Computed values

| formula | space group | system | method | remark | result | measured |
|---|---|---|---|---|---|---|
| triclinic HfS2BrCl | P1 | - | HLE17 | - | directionally averaged hole effective mass (harmonic mean) 3.007 m_0 | - |
| rhombohedral ScAlO3 | R32 | - | r2SCAN | without LO-TO splitting | top zone-centre optical mode 695 1/cm | - |
| tetragonal Sr4SbBiO | I4mm | - | PBEsol+D3 | - | formation energy from the elements -1.75 eV/atom | - |
| CdZn5O6 | C222 | - | PBEsol | - | cell volume per atom 12.4 Å3/atom | - |
| RuIr3Ga4 | Im-3m | - | r2SCAN | - | bulk modulus B_0 246 GPa | - |
| K2PbBiSb | Ima2 | - | optB86b-vdW | - | DOS within ~0.4 eV of E_F 0.537 states/eV per atom | - |
| trigonal ZrPtS3Te | P3m1 | - | rVV10 | - | DOS within ~0.2 eV of E_F 0.197 states/eV per atom; arithmetic mean of the Voigt and Reuss shear moduli 21.37 GPa; Young's modulus E in the Hill approximation 54.61 GPa; elastic stiffness constant C11 116.0 GPa; elastic stiffness constant C12 33.17 GPa; elastic stiffness constant C13 19.18 GPa | - |
| orthorhombic Ti3VC2N2 | Cmmm | - | r2SCAN | - | density 5.395 g/cm3; average nearest-neighbor distance 2.105 Å; cell parameter a 5.972 Å; unit-cell parameter b 8.514 Å; lattice constant c 2.986 Å; V-site bond length averaged over the 6 nearest neighbours 2.101 Å | - |
| SrAu2 | Fd-3m | - | revTPSS | - | cell volume per atom 22.5 Å3/atom | SrAu2 (Imma): volume = 24.15 Å³/atom (diffraction) |
| monoclinic Lu2Si2Se7 | C2/m | - | WC | - | conduction-band effective mass 0.28 m_0 | - |
| orthorhombic Co2Sn3Pb | Fmm2 | - | PBEsol | - | formation energy from the elements -0.02 eV/atom | - |
| monoclinic BaAs2P | C2/m | - | LDA | without LO-TO splitting | top zone-centre optical mode 425 1/cm | - |
| cubic PtPdNi4 | F-43m | lattice parameters set to MnPdNi4 values | HSE06 | - | DOS within ~0.2 eV of E_F 0.409 states/eV per atom; spin polarization near E_F -53.68 %; highest spin magnetic moment among all atomic sites 0.893 μ_B | - |
| In3GaSe3S | R3m | at 1 GPa | PET-OMat-S+D3(BJ) (machine-learned potential) | without LO-TO splitting | top zone-centre optical mode 270 1/cm | - |
| cubic ZrNi4Cu | F-43m | - | r2SCAN | - | cell volume per atom 12.3 Å3/atom | - |
| tetragonal CuInSiSe4 | I-4 | - | DD-r²SCANH | - | calculated minimum direct band gap 2.273 eV | - |
| Hf2Ti2SSe7 | P3m1 | +1% biaxial strain in the (0001) plane | rVV10 | without LO-TO splitting | top zone-centre optical mode 297 1/cm | - |
| orthorhombic LaLu3Se4F4 | Imm2 | - | SevenNet-0 (machine-learned potential) | - | bulk modulus B_0 89 GPa | - |
| tetragonal PdAg3 | I4/mmm | - | r2SCAN | - | DOS within ~0.2 eV of E_F 0.262 states/eV per atom; mean carrier speed at the Fermi energy 11.07 10⁵ m/s; ħω_p (directional average) 7.443 eV; ħω_p,ab 7.291 eV; c-axis unscreened plasma energy 7.738 eV; direction-averaged ρλ 10.50 10⁻¹⁶ Ω m² | - |
| TiMoGeSi3 | C2 | - | PBEsol | - | DOS within ~0.2 eV of E_F 0.423 states/eV per atom; arithmetic mean of the Voigt and Reuss shear moduli 123.1 GPa; Young's modulus E in the Hill approximation 298.3 GPa; ħω_p (directional average) 3.390 eV; direction-averaged ρλ 18.54 10⁻¹⁶ Ω m²; ν (Hill average) 0.212 | - |
| trigonal Nb2WTiC4 | P3m1 | - | PBEsol | - | DOS within ~0.2 eV of E_F 0.664 states/eV per atom | - |
| Hf2TiNbN4 | P3m1 | - | OFR2 | doubtful: it includes the strain energy of another functional's geometry | formation energy from the elements -1.77 eV/atom | - |
| rhombohedral Ag2Pd3Sn2 | R3m | - | PBEsol | - | cell volume per atom 17.9 Å3/atom | - |
| tetragonal La3ZnSn2 | P4/mmm | - | PBEsol | without LO-TO splitting | top zone-centre optical mode 141 1/cm | - |